First-principles data

With LDA, we obtain for Sc8CuAg3Al4 [#221] a formation enthalpy of -0.4 eV per atom.
As measured, Nb (Im-3m) has a mean surface energy of 2.1 J/m² (high temperature, printed temperature unit doubtful). With LDA, we obtain for the (111) surface plane of niobium metal (10.5 Å film) (remark: doubtful: it includes the strain energy of another functional's geometry) a surface formation energy of 2.7 J/m^2.
With r2SCAN, we obtain for VSe2 [P-3m1] a mean density of states in a window of roughly ±0.2 eV centred on EF of 0.434 states/eV per atom, an average vF of 2.567 10⁵ m/s, a spin polarization ratio near the Fermi energy of 50.77 % and a maximum local spin moment of 1.200 Bohr magnetons.
When HfO2 (phase not stated) is measured, the electron affinity is 2.5 eV. Calculations on the (100) surface of HfO2 [Pca21] (7.8 Å film) with SCAN yield an E_vac − E_CBM of 2.9 eV.
Calculations on the (110) surface plane of CoAgAl2 [#123] (8.1 Å film) with PBEsol yield a net magnetic moment μ of 0.0 Bohr magnetons per atom.
With LDA, we obtain for the (001) surface plane of MnP-type nickel monosilicide [#62] (11.0 Å film) a mean density of states in a window of roughly ±0.2 eV centred on EF of 0.371 states/eV per atom.
With LDA, we obtain for Sb_S (site 1 of 3) in zinc(II) sulfide [#160] (1 in 12) a unit-cell parameter a of 3.753 angstrom, a c lattice constant of 28.11 angstrom, a mean distance between the dopant and its 4 nearest neighbours of 2.495 angstrom and a ΔV/V (per-atom volumes) of 3.058 %.
With r2SCAN, we obtain for the (110) surface of Ti2VN3 [I4/mmm] (8.3 Å film) a mean nearest-neighbor separation of 2.025 angstrom, a slab thickness between the outermost nuclei of 6.596 angstrom and a shortest interatomic contact of 1.977 angstrom.
With PBE, we obtain for an ultrathin sheet of BiSbSeS2 (remark: doubtful) an E_vac − E_CBM of 5.1 eV.
With r2SCAN, we obtain for Sc3GaBAlN6 [#8] (remark: doubtful: it includes the strain energy of another functional's geometry) a ΔH_mix relative to Sc3Ga2AlN6 (Cm) and Sc3B2AlN6 (Cm) of 36.08 meV per atom.
Calculations on neutral V_C (site 2 of 2) in graphite (carbon) [#194] (under +3% of biaxial strain in the (0001) plane, 48-atom cell, from the pure elements) with rVV10 (remark: doubtful: the cell's symmetry or starting geometry may have kept it from a lower structure) yield a formation energy of 7.7 eV.
Calculations on the (100) surface plane of GeSi2 [#12] (5.9 Å film, hydrogen-capped) with PBE yield an ionization energy of 4.9 eV.
With PBEsol, we obtain for ScNbC2 [#166] an average volume per atom of 11 Å³ per atom.
In the lab, MgGeN2 (Pna21) shows a band gap of 4.28 eV (film, optical transmittance). With HSE06@PBE, we obtain for the (11-20) surface plane of magnesium germanium nitride [#156] (8.0 Å film) a theoretical band gap of 2.0 eV.
With LDA, we obtain for neutral P_i in CuAu-ordered Ga2PAs (32-atom cell, from the pure elements) (remark: doubtful: it includes the strain energy of another functional's geometry) a formation energy of 3.0 eV.
With SevenNet-l3i5 (machine-learned potential), we obtain for TiBiScRuO6 [#146] a C44 of 33.44 GPa, a highest Γ-point phonon frequency of the simulation cell of 571.6 1/cm, a ΔH_mix relative to TiBiSc2O6 (R3) and TiBiRu2O6 (R3) of 19.80 meV per atom, a Hill-averaged Poisson ratio of 0.398, a vL (polycrystal) of 5.245 km/s and a S-wave velocity of the polycrystalline material of 2.156 km/s.
With PBEsol, we obtain for zinc metastannate [#72] (remark: doubtful: it includes the strain energy of another functional's geometry) a formation enthalpy of -1.3 eV per atom.
Calculations on TiW [P21/m] with PBE yield a unit-cell parameter a of 2.774 angstrom, a lattice parameter b of 4.507 angstrom, a c lattice constant of 5.295 angstrom, a theoretical density of 11.83 g/cc, a mean nearest-neighbor separation of 2.725 angstrom and a conventional-cell β of 100.7 degrees.
With MACE-MPA-0 (machine-learned potential), we obtain for Nb4CNS2 [#164] a formation enthalpy of -0.9 eV per atom.
With HSE06, we obtain for ThTi2O6 [C2/c] a theoretical largest energy gap near the Fermi level of 4.908 eV and a theoretical energy gap between occupied and unoccupied states of 4.908 eV.
With PBE, we obtain for Fe_Mn in MnZrO3 [#161] (1 in 8) a net spin magnetization integrated over the cell of 1 Bohr magnetons and a maximum local spin moment of 3.955 Bohr magnetons.
With PBE, we obtain for CaCdPb [#189] a mean density of states in a window of roughly ±0.2 eV centred on EF of 0.204 states/eV per atom.
Calculations on neutral V_P (next to 1 Al and 3 In) in In4AlP3As2 [#8] (30-atom cell) with PBEsol (remark: doubtful) yield a net spin magnetization integrated over the cell of 0.098 Bohr magnetons and a maximum local spin moment of 0.008 Bohr magnetons.
With PBEsol, we obtain for the (111) surface plane of L12 FeNi3 (6.0 Å film) (remark: doubtful) a total density of states (TDOS) at EF of 1.042 states/eV per atom and a spin polarization ratio near the Fermi energy of -40.67 %.
Calculations on the (10-10) surface plane of wurtzite cuprous chloride [#186] (6.6 Å film) with PBE yield a surface formation energy of 0.0 J/m^2.
With PBEsol, we obtain for calcium magnesium metasilicate [#148] (remark: doubtful) a hole effective mass mh* harmonically averaged over directions of 4.790 m_0.
With PBEsol, we obtain for the (100) surface plane of HfTiGe2Si2 [#5] (4.3 Å film) a mean nearest-neighbor separation of 2.536 angstrom, a slab thickness between the outermost nuclei of 2.900 angstrom and a shortest interatomic contact of 2.497 angstrom.
With PBE+D3(BJ), we obtain for Zn2SnSiO6 [#146] a theoretical largest energy gap near the Fermi level of 2.180 eV and a theoretical energy gap between occupied and unoccupied states of 2.180 eV.
With HSE06, we obtain for InGaSe2 [#187] a theoretical largest energy gap near the Fermi level of 1.218 eV and a theoretical energy gap between occupied and unoccupied states of 1.218 eV.
Calculations on neutral Bi_Se (site 6 of 6) in a sheet of Bi3SbSe6 (20-atom cell) with LDA yield a theoretical largest energy gap near the Fermi level of 0.390 eV and a theoretical energy gap between occupied and unoccupied states of 0.000 eV.
With PBE+D3(BJ), we obtain for AlGaPAs [#160] a highest Γ-point phonon frequency of the simulation cell of 452.7 1/cm.
With WC, we obtain for IrRu [#166] a mean density of states in a window of roughly ±0.4 eV centred on EF of 0.916 states/eV per atom.